Formula & Space group & Case & experiment & Method & Remark & Result \\
\hline
tetragonal magnesium fluoride & - & - & optical gap 11.8 eV (single crystal) & HSE & - & calculated widest gap near the Fermi level 9.395 eV; calculated gap between filled and empty levels 9.395 eV \\
InAl3PAs3 & Pmm2 & - & - & GGA-PBEsol & - & calculated widest gap near the Fermi level 1.175 eV; calculated gap between filled and empty levels 1.175 eV \\
bixbyite scandium oxide & - & H on the O site, 1 in 24 & undoped Sc2O3 (cubic, Ia-3): band gap 6.0 eV & HSE & - & calculated widest gap near the Fermi level 4.331 eV; calculated gap between filled and empty levels 1.172 eV; net spin moment of the cell 1 μB; largest spin moment on one atom 0.149 μB \\
yttrium scandium aluminum nitride (YSc4AlN6) & No. 6 & neutral Y antisite on the Sc site (site 1 of 4), 24-atom cell & - & HSE & - & calculated widest gap near the Fermi level 1.217 eV; calculated gap between filled and empty levels 1.217 eV \\
ordered FeTe1.5Se0.5 & No. 6 & - & - & HSE & - & calculated widest gap near the Fermi level 1.245 eV; calculated gap between filled and empty levels 1.245 eV \\
In3GaAs4 & P3m1 & neutral Ga-on-In antisite (site 2 of 3), 32-atom cell & undoped In3GaAs4 (alloy, F-43m): band gap 0.57 eV (13 K, photoluminescence) & CAM-B3LYP & - & calculated widest gap near the Fermi level 2.527 eV; calculated gap between filled and empty levels 2.527 eV \\
LiNbO2 & P63/mmc & Ir substituting for Li, 12.5% Ir & - & HSE & - & calculated widest gap near the Fermi level 2.166 eV; calculated gap between filled and empty levels 2.166 eV; net spin moment of the cell 2 μB; largest spin moment on one atom 1.515 μB \\
lithium silver aluminum selenide (LiAgAl2Se4) & No. 82 & - & - & DD-PBE0 & - & calculated widest gap near the Fermi level 3.366 eV; calculated gap between filled and empty levels 3.366 eV \\
ordered Mg0.5Hg0.25Zn0.25Te & No. 115 & Cd on the Zn site, 1 in 4 & - & HSE & - & calculated widest gap near the Fermi level 1.794 eV; calculated gap between filled and empty levels 1.794 eV \\
YSc2N3 & Cmcm & S substituting for N (next to 4 Sc and 1 Y), 1 in 18 & - & HSE & - & calculated widest gap near the Fermi level 1.541 eV; calculated gap between filled and empty levels 0.000 eV \\
Pb4Hf2Ti2SeO11 & P1 & far pair & - & HSE & - & calculated widest gap near the Fermi level 3.704 eV; calculated gap between filled and empty levels 3.704 eV \\
CaMnSi2O6 & No. 15 & Ga on the Si site, 1 in 8 & - & HSE & not the ground state & calculated widest gap near the Fermi level 2.720 eV; calculated gap between filled and empty levels 0.372 eV; net spin moment of the cell 19 μB; largest spin moment on one atom 4.407 μB \\